alpha-ThC2 (space group C2/c); DFT (r2SCAN); volume: 16 Å³ per atom [experimental value: volume = 14.69 Å³/atom (diffraction)]
orthorhombic C6H5N3 (space group Pna2_1); DFT (r2SCAN); formation energy: 0.0 eV per atom